Simulation summary

Formula, Space group, System, experiment, Theory, Remark, Volume [Å³ per atom]
InB₅N₆, P6̄2m, -, -, PBE+D3(BJ), -, 10.1
Li₆PAs, P6̄m2, -, -, SCAN, -, 15.2
Al2NP, P3m1, -, -, DFT (PBE), -, 15.3
WMo, Cmmm, +2% biaxial strain in the (001) plane, -, DFT (PBEsol), -, 15.8
B2 NiAl, Pm-3m, -, volume 11.96 Å³/atom (diffraction), DFT (PBE), -, 12.1
LaNiSi, I4₁md, -1.5% biaxial strain in the (001) plane, -, DFT (PBEsol), -, 19.4
Si2N2O, Cmc21, -, volume 11.82 Å³/atom (diffraction), DFT (PBE), -, 12.3
AgGaTe2, Pmn21, -, AgGaTe2 (I-42d): volume 29.51 Å³/atom (diffraction), PET-OMat-S (machine-learned potential), -, 32.1
YSc₂N₃, Cmcm, -0.75% uniaxial strain along [010], -, DFT (PBE), -, 14.7
α-V₂O₅, Pmmn, -, volume 12.91 Å³/atom (diffraction), DFT-LDA, doubtful: it relaxed to a cell whose proportions differ from the given one's by over 8%, 11.6
IrCo3Si4, Pm, -, -, PET-OMat-S (machine-learned potential), -, 12.4
GaAl₃N₄, P3m1, +3% biaxial strain in the (0001) plane, -, DFT (PBEsol), -, 11.1
w-BN, P63mc, +2% uniaxial strain along [0001], unstrained BN (F-43m): volume 5.91 Å³/atom (diffraction), PET-MAD-S 1.6+D3(BJ) (machine-learned potential), -, 6.0
Ag2In, P63/mmc, -, -, vdW-DF-C09, -, 18.7
Ba2SrTi3O9, Amm2, -1.5% uniaxial strain along [100], -, MACE-MPA-0 (machine-learned potential), -, 13.1
AlB3N4, Imm2, -, -, GFN1-xTB (tight binding), doubtful: it relaxed to a cell whose proportions differ from the given one's by over 8%, 11.6
HfO₂, P4₂/nmc, +1% uniaxial strain along [001], unstrained HfO2 (P21/c): volume 11.53 Å³/atom (diffraction), DFT (PBE), -, 11.3
ScGaAl2O6, R3, +3% biaxial strain in the (0001) plane, -, DFT (PBE), -, 10.3
HgZnSeTe, R3m, +1.2% biaxial strain in the (0001) plane, -, Stillinger-Weber (force field), -, 28.6
Nb2Mo3Co3, Amm2, -, -, DFT (PBE), -, 14.5
MgCd2ZnTe4, Cm, -, -, r2SCAN meta-GGA, -, 33.1
Hg₂BrI, I4mm, +1% biaxial strain in the (110) plane, -, SevenNet-0 (machine-learned potential), -, 38.8
TiWRu₂, P4/mmm, -1.5% biaxial strain in the (001) plane, -, DFT (PBE), -, 14.6
HfN, P63mc, -, HfN (Fm-3m): volume 11.53 Å³/atom (diffraction), DFT (PBEsol), -, 14.4